Simulation summary

WMoS3Se (P3m1, no. 156), under 3 GPa | GW (G0W0 from LDA) (remark: doubtful) | calculated band gap: 1.1 eV
WMo3Te8 (P-6m2, no. 187) | HSE06@PBE | calculated band gap: 1.1 eV
TaW5Mo2 (Pm, no. 6), -2% (010) biaxial strain | rev-vdW-DF2 | calculated band gap: 0.0 eV
CdSnO2 (P4mm) | HSE06@PBE | calculated band gap: 1.0 eV
GeBiSb3Te7 (P3m1) | LDA (remark: doubtful: the gap is so narrow that the bands may be crossed or inverted) | calculated band gap: 0.0 eV
Ge3SiO8 (Immm, no. 71), uniaxial strain ∥ [100]: -3.6% | PBE0@PBE | calculated band gap: 5.0 eV
MgGeN2 (P3m1), at 12 GPa | HSE06@PBE | calculated band gap: 1.9 eV [expt.: MgGeN2 (Pna21): band gap = 4.28 eV (film, optical transmittance)]
KGaF4 (I-4m2) | HSE03 | calculated band gap: 7.2 eV
ScTeCl, nanosheet, in-plane uniaxial ε = +2.4%, ⊥ shortest lattice translation | LDA | calculated band gap: 2.0 eV
MgCd2Zn2Te5 (Imm2, no. 44), -1% (001) biaxial strain | LDA | calculated band gap: 1.1 eV
SnGeO4 (Pmn21, no. 31), uniaxial strain ∥ [100]: +1.5% | GGA-PBE | calculated band gap: 0.6 eV
olivine LiCdPO4, uniaxial strain ∥ [100]: -2.25% | HSE06@PBE | calculated band gap: 5.2 eV
Sn3S2Se4 (P-3m1, no. 164) | GW (G0W0 from PBE) | calculated band gap: 1.2 eV
copper dialuminide (CuAl2) (I4/mmm, no. 139) | r2SCAN+rVV10 | calculated band gap: 0.0 eV [expt.: CuAl2 (CuAl2 type, I4/mcm): band gap = 0 eV (a metal, no gap)]
MoVS4 (P-6m2, no. 187) | LDA | calculated band gap: 0.0 eV
InTe, sheet | HSE06@PBE | calculated band gap: 2.3 eV
tripotassium antimonide (K3Sb) (P63/mmc, no. 194) | PBE0 | calculated band gap: 1.5 eV [expt.: band gap = 1.1 eV (hexagonal, Na3As type, n-type)]
BST 50/50 (BaSrTi2O6) (Fm-3m, no. 225), +2.4% (110) biaxial strain | BLYP | calculated band gap: 1.7 eV [expt.: Ba0.5Sr0.5TiO3 (alloy, Pm-3m): optical gap = 3.96 eV (film)]
Al2PAs (R3m, no. 160), +0.5% (0001) biaxial strain | r2SCAN+D3(BJ) | calculated band gap: 1.8 eV
LiLaTi2O6 (I-42m, no. 121), under 6 GPa | GGA-PBEsol | calculated band gap: 2.2 eV
rhombohedral elemental bismuth, under +4.5% shear between [1-100] and [0001] | LDA | calculated band gap: 0.0 eV [expt.: unstrained Bi (R-3m): smallest direct gap = 0.01 eV (0 K, L-point gap of a semimetal, indirect band overlap)]
TlI, sheet, +3% biaxial strain in its plane | SCAN | calculated band gap: 3.2 eV
W2NbCrN4 (P3m1), -2% biaxial strain in the (0001) plane | GGA-PBEsol | calculated band gap: 0.0 eV
Na3Li3P2 (P3m1, no. 156) | HSE06@PBE | calculated band gap: 1.8 eV
YTaBr2Cl6 (P1, no. 1), uniaxial strain ∥ [001]: +0.5% | HSE06@PBE | calculated band gap: 3.0 eV
VAlO3 (R32, no. 155) | GGA-PBEsol | calculated band gap: 0.0 eV
trisodium bismuthide (Na3Bi) (Fm-3m, no. 225) | B3LYP | calculated band gap: 0.6 eV [expt.: Na3Bi (6-layer polytype, P63/mmc): band gap = 0.07 eV (film, 4 layers, 4.5 K, scanning tunnelling spectroscopy)]
Sn4PbGe3 (P3m1) | LDA | calculated band gap: 0.0 eV
PbTiO2S (Pmm2) | GGA-PBEsol | calculated band gap: 0.5 eV
SrMgHfZrO6 (Pmm2, no. 25), under 8 GPa | vdW-DF-cx | calculated band gap: 3.0 eV
PbGa2Te4, nanosheet | GGA-PBEsol | calculated band gap: 0.0 eV
β-Ge3N4 (P63/m), started as P63/m | HSEsol | calculated band gap: 3.7 eV